With r²SCAN, we obtain for Ga4NP2As [P3m1, no. 156] a mass per unit volume of 4.808 g/cc, an avg. NN distance rNN of 2.225 Å, a unit-cell edge length a of 3.734 Å, a cell length c of 12.29 Å and a mean distance between the Ga site and its first-shell neighbors of 2.291 Å.
With PBEsol+SOC, we obtain for Ba2CoUO6 [Fm-3m, no. 225] a largest on-site spin moment of 2.458 μ_B and a maximum on-site orbital magnetic moment (absolute value) of 0.262 μ_B.
With r²SCAN, we obtain for In4GaB2Sb7 [Imm2, no. 44] a heat of formation of 0.08 eV atom⁻¹.
Calculations on C20H8S2 [P2_1/c, no. 14] (at 1.5 GPa) with LDA yield a calculated lowest direct bandgap of 1.793 eV.
With r2SCAN+D3(BJ), we obtain for octahydridosilsesquioxane (Si2O3H2) [R-3, no. 148] a V/N of 11.9 Å3/atom. Experiment gives it a volume of 12.79 Å³/atom (100 K, diffraction).
Calculations on Pd5AuBi4 [Immm, no. 71] (+1.5% shear strain between [010] and [001]) with r²SCAN yield an avg. NN distance rNN of 2.803 Å, a shortest Bi–X distance (X in the first shell) of 2.792 Å and a largest Bi–ligand distance in the first coordination shell of 3.026 Å.
Calculations on ScAgGe2 [P4/nmm, no. 129] with HSE03 yield a density of states within about 0.2 eV of the Fermi energy of 0.416 states/eV per atom.
With TASK, we obtain for BaGeO3 [R-3m] (on the lattice of BaSiO3) a calculated lowest direct bandgap of 4.742 eV.